NbVN2 (space group No. 187), biaxial ε∥ = +3%, (11-20) plane
functional: DFT (PBE)
density of states at the Fermi energy: 0.287 states/eV per atom
Fermi velocity averaged over the Fermi surface: 2.926 10⁵ m/s
strain energy: 33.43 meV per atom
half-trace of the in-plane stress tensor (compression negative): 17.80 GPa

TaVTe2 (space group R-3m)
functional: DFT (PBEsol)
density of electronic states g(E) within roughly 0.2 eV on either side of the Fermi level: 1.231 states/eV per atom
Fermi velocity averaged over the Fermi surface: 3.097 10⁵ m/s

ZrHfO4 (space group No. 59), biaxial ε∥ = -0.8%, (001) plane
functional: HSE06@PBE
theoretical E_gap: 6.3 eV

Pt2ZrTaTe8 (space group No. 10)
functional: PET-MAD-S 1.6 (machine-learned potential)
remark: doubtful: it relaxed to a cell whose proportions differ from the given one's by over 8%; without LO-TO splitting
highest optical phonon frequency at Γ: 190 cm-1

VNb2Ti2N5 (space group No. 160), biaxial ε∥ = +1.5%, (0001) plane
functional: MACE-MPA-0 (machine-learned potential)
strain energy: 4.279 meV per atom
half-trace of the in-plane stress tensor (compression negative): 4.488 GPa

layered hexagonal AlN
functional: DFT (PBEsol)
G_VRH: 124.6 GPa
VRH Young's modulus: 313.1 GPa
energy relative to wurtzite: 87.22 meV per atom
νH: 0.256
speed of sound (longitudinal, polycrystalline): 10.44 km s⁻¹
measured: AlN (P63mc): shear modulus 137 GPa (ceramic, 298 K), Young's modulus 345 GPa (bulk value), Poisson's ratio 0.24 (ceramic); AlN (wurtzite, P63mc): longitudinal speed of sound 11354 m/s, or 11.354 km/s

SnSi7C8 (space group R3m), -1.5% uniaxial strain along [0001]
functional: GFN1-xTB (tight binding)
theoretical min. direct gap: 2.371 eV

PbSnO3 (space group I4/m)
functional: DFT (PBEsol)
theoretical min. direct gap: 1.707 eV
measured: PbSnO3 (Fd-3m): band gap 2.8 eV (powder, UV-vis diffuse reflectance)

HfS2, sheet, +2% uniaxial strain along a shortest lattice vector
functional: DFT (PBEsol)
theoretical min. direct gap: 1.758 eV

Fe3Co2Ni (space group P4/mmm), -3.6% biaxial strain in the (001) plane
functional: PET-OMat-S (machine-learned potential)
strain energy: 2.996 meV per atom
half-trace of the in-plane stress tensor (compression negative): -0.125 GPa

AlB3N4 (space group No. 25), at 2 gigapascals
functional: rev-vdW-DF2
remark: doubtful
reciprocal of the direction-averaged inverse hole effective mass: 1.148 m₀

MoWO4 (space group No. 187), biaxial ε∥ = -2%, (0001) plane
functional: DFT (LDA)
reciprocal of the direction-averaged inverse hole effective mass: 0.502 m₀
strain energy: 21.73 meV per atom
half-trace of the in-plane stress tensor (compression negative): -16.09 GPa

PbHfSr2O6 (space group No. 25), lattice fixed to that of Sr2HfTiO6
functional: DFT (PBEsol)
theoretical E_gap: 1.7 eV

Ti2NiCoCa6O12 (space group No. 155)
functional: SevenNet-l3i5 (machine-learned potential)
volume per atom: 12 Å3/atom

tetragonal TiSrO3, biaxial ε∥ = -1%, (001) plane
functional: DFT (LDA)
remark: doubtful
reciprocal of the direction-averaged inverse hole effective mass: 1.505 m₀

WTe2, sheet, +3% uniaxial strain in its plane, at right angles to a shortest lattice vector
functional: DFT (PBEsol)
theoretical E_gap: 0.0 eV

γ′-Fe4C (space group No. 221)
functional: LDA (VWN)
density of electronic states g(E) within roughly 0.2 eV on either side of the Fermi level: 1.052 states/eV per atom
spin polarisation near the Fermi level: -71.81 %
maximum local spin moment: 2.923 μ_B

Zn3HgS4 (space group No. 156), biaxial ε∥ = +0.75%, (0001) plane
functional: DFT (PBE)
remark: without LO-TO splitting
highest optical phonon frequency at Γ: 318 cm-1

Pb7S4Se3 (space group No. 160)
functional: DFT (r2SCAN)
remark: doubtful
reciprocal of the direction-averaged inverse hole effective mass: 0.154 m₀

CoNiO2 (space group No. 166), biaxial ε∥ = +1.5%, (0001) plane
functional: DFT (PBEsol)
volume per atom: 10 Å3/atom

PbSrO3 (space group No. 221)
functional: DFT (PBE)
remark: doubtful
density of electronic states g(E) within roughly 0.2 eV on either side of the Fermi level: 0.082 states/eV per atom

TlScSe2 (space group No. 166), -3.6% axial strain along [0001] at fixed cross-section
functional: DFT (PBEsol)
mean NN distance: 2.803 Å
shortest Tl–neighbor distance in the first coordination shell: 3.137 Å
maximum distance from Tl to its first-shell neighbors: 3.137 Å

PdSrO2 (space group No. 123), lattice fixed to that of BaPdO2
functional: DFT (PBEsol)
Fermi velocity averaged over the Fermi surface: 2.262 10⁵ m/s
G_VRH: 38.27 GPa
VRH Young's modulus: 97.90 GPa
elastic tensor component C11: 198.0 GPa
elastic tensor component C12: 112.8 GPa
elastic tensor component C13: 11.71 GPa

SnSiO4 (space group P21/c), +2.4% biaxial strain in the (001) plane, other dimensions held
functional: HSE06@PBE
theoretical E_gap: 3.6 eV